Simulation summary

| Compound | Symmetry | System | Theory | Remark | Computed band gap [eV] | observed |
|---|---|---|---|---|---|---|
| monoclinic Cs2Zn2STe2 | C2/m | (010) surface plane, film thickness 11.0 Å | HSEsol | - | 2.75 | - |
| AuAg5 | Pm | - | DFT-r2SCAN | - | 0.00 | - |
| triclinic Al4GaN3As2 | P1 | - | MS-PBEl | - | 1.36 | - |
| tetragonal ordered Cs2Ba0.5Sr0.5CdAs2 | I-42m | - | DFT-HSE06 | - | 1.08 | - |
| monoclinic ordered MoSi0.5Ge1.5 | Cm | - | DFT-HSE06 | - | 0.00 | - |
| rhombohedral Ti2GaC | R3m | (11-20) surface plane, film thickness 9.1 Å | DFT-HSE06 | - | 0.00 | - |
| monoclinic RhAu3Cu4 | C2/m | (100) surface plane, film thickness 4.0 Å | DFT-r2SCAN | - | 0.00 | - |
| orthorhombic Sn4OF6 | P2_12_12_1 | (010) surface plane, film thickness 10.7 Å | HISS+SOC | - | 4.57 | - |
| tetragonal Fr2MoOCl5 | I4mm | (100) surface plane, film thickness 7.3 Å | DFT-HSE06 | - | 2.86 | - |
| orthorhombic Mo3CrC4 | Imm2 | (100) surface plane, film thickness 4.3 Å | BLYP | - | 0.00 | - |
| tetragonal ordered MgZr0.5Ti0.5 | P4mm | - | DFT-HSE06 | - | 0.00 | - |
| hexagonal Y3Pt2AuZn3 | P-62m | (10-10) surface plane, film thickness 18.9 Å | DFT-PBEsol | - | 0.00 | - |
| trigonal BaGeOsO6 | P312 | (11-20) surface plane, film thickness 5.2 Å | r²SCAN+rVV10 | - | 2.12 | - |
| tetragonal Np2Ni2In | P4/mbm | (100) surface plane, film thickness 3.5 Å | HSEsol | not the ground state | 0.00 | - |
| trigonal CaMg2S3 | P-3m1 | (11-20) surface plane, film thickness 9.4 Å | DFT-HSE06 | - | 2.84 | - |
| CsK2At3 | P-3m1 | (10-10) surface, 4.5 Å film | DFT-HSE06 | - | 3.31 | - |
| monoclinic barium metavanadate | P2_1/c | - | optPBE-vdW | - | 2.23 | - |
| monoclinic Ni7Zn3 | C2/m | (110) surface plane, film thickness 10.3 Å | optB88-vdW | - | 0.00 | - |
| BaCu2Al | - | (10-10)-oriented film, ~7 Å thick, indexed on the ordered crystal's axes, outermost Cu replaced by Co | DFT-PBEsol | - | 0.00 | - |
| trigonal Rh2CoAl | P3m1 | - | DFT-HSE06 | - | 0.00 | - |
| monoclinic Cs2NbBr2I4 | C2/m | (110) surface plane, film thickness 13.6 Å | TASK | doubtful: so small a gap may close between the k-points | 0.04 | - |
| tetragonal BeZnGe2As4 | I-42m | - | HISS | - | 0.75 | - |
| wolframite indium tantalate | - | - | DFT-HSE06 | - | 5.30 | - |
| monoclinic barium metaniobate | C2/m | (110) surface plane, film thickness 10.8 Å | DFT-HSE06 | - | 5.40 | bulk BaNb2O6 (C2221): band gap = 3.84 eV (powder, diffuse reflectance) |
| tetragonal Y5ScAl4 | P4/mmm | (110) surface plane, film thickness 5.0 Å | DFT-HSE06 | - | 0.00 | - |
| tetragonal Ag2CuSnSe4 | I-42m | (100) surface plane, film thickness 8.5 Å | DFT-HSE06 | - | 0.00 | - |
| rhombohedral lanthanum cobalt manganite | R-3 | (11-20) surface plane, film thickness 8.2 Å | PBEsol+DMFT | - | 1.30 | - |
| orthorhombic Bi2S2Se | Immm | - | N12-SX | - | 1.30 | - |
| ilmenite NiTiO3 | R-3 | - | AM05+U | - | 2.78 | - |
| tetragonal Sc2ZrCo3 | P4/mmm | - | HSEsol | - | 0.00 | - |
| monoclinic Pt3Cu7 | C2/m | (010) surface plane, film thickness 7.5 Å | DFT-HSE06 | - | 0.00 | - |
| Ru2Rh3Pt4 | C2/m | (100) surface, 5.5 Å film | DFT-HSE06 | - | 0.00 | - |